DFT results

Task: estimate the r2SCAN result for SrPtAl2 [Cmcm].
Answer: modulus of elasticity in shear 39.0 GPa, tensile modulus 97.5 GPa, Poisson coefficient 0.25, ρ<sub>calc</sub> 6.26 g/cm3, bulk modulus B 61.8 GPa and universal anisotropy index (5G_V/G<sub>R</sub> + K<sub>V</sub>/K<sub>R</sub> − 6) 0.79

Q: What does r2SCAN give for clinopyroxene ZnCaGe<sub>2</sub>O<sub>6</sub> [C2/c, No. 15]?
A: The modulus of elasticity in shear is 49.9 GPa, the tensile modulus is 130 GPa, the Poisson coefficient is 0.30, the ρ<sub>calc</sub> is 4.82 g/cm3, the bulk modulus B is 104 GPa and the universal anisotropy index (5G_V/G<sub>R</sub> + K<sub>V</sub>/K<sub>R</sub> − 6) is 0.42.

Task: estimate the r2SCAN result for tetragonal Pt<sub>7</sub>HfSi<sub>2</sub> [I4/mmm, No. 139].
Answer: modulus of elasticity in shear 91.0 GPa, tensile modulus 242 GPa, Poisson coefficient 0.33, ρ<sub>calc</sub> 16.9 g/cm3, bulk modulus B 238 GPa and universal anisotropy index (5G_V/G<sub>R</sub> + K<sub>V</sub>/K<sub>R</sub> − 6) 0.45

Q: What does r2SCAN give for triclinic AuBaF<sub>6</sub> [P-1, No. 2]?
A: The modulus of elasticity in shear is 22.9 GPa, the tensile modulus is 58.0 GPa, the Poisson coefficient is 0.27, the ρ<sub>calc</sub> is 6.34 g/cm3, the bulk modulus B is 40.0 GPa and the universal anisotropy index (5G_V/G<sub>R</sub> + K<sub>V</sub>/K<sub>R</sub> − 6) is 1.1.

Q: What does r2SCAN give for troilite (iron monosulfide)?
A: The modulus of elasticity in shear is 29.5 GPa, the tensile modulus is 79.2 GPa, the Poisson coefficient is 0.34, the ρ<sub>calc</sub> is 4.84 g/cm3, the bulk modulus B is 84.5 GPa and the universal anisotropy index (5G_V/G<sub>R</sub> + K<sub>V</sub>/K<sub>R</sub> − 6) is 1.4.
As measured, FeS (P-62c) has a density of 4.84 g/cm³ (troilite) and a bulk modulus of 73 GPa (300 K, compression data).

Task: estimate the r2SCAN result for hexagonal V<sub>5</sub>Ge<sub>3</sub> [P6<sub>3</sub>/mcm, No. 193].
Answer: modulus of elasticity in shear 89.2 GPa, tensile modulus 216 GPa, Poisson coefficient 0.21, ρ<sub>calc</sub> 6.85 g/cm3, bulk modulus B 123 GPa and universal anisotropy index (5G_V/G<sub>R</sub> + K<sub>V</sub>/K<sub>R</sub> − 6) 0.32

Q: What does r2SCAN+rVV10 give for monoclinic SnCs<sub>2</sub>Te<sub>2</sub>Se [C2/m, No. 12]?
A: The modulus of elasticity in shear is 5.3 GPa, the tensile modulus is 13.7 GPa, the Poisson coefficient is 0.30, the ρ<sub>calc</sub> is 4.50 g/cm3, the bulk modulus B is 10.5 GPa and the universal anisotropy index (5G_V/G<sub>R</sub> + K<sub>V</sub>/K<sub>R</sub> − 6) is 5.0.

Task: estimate the r2SCAN+rVV10 result for ZrGeF6 [P2/c].
Answer: modulus of elasticity in shear 19.7 GPa, tensile modulus 51.4 GPa, Poisson coefficient 0.31, ρ<sub>calc</sub> 4.43 g/cm3, bulk modulus B 32.3 GPa and universal anisotropy index (5G_V/G<sub>R</sub> + K<sub>V</sub>/K<sub>R</sub> − 6) 10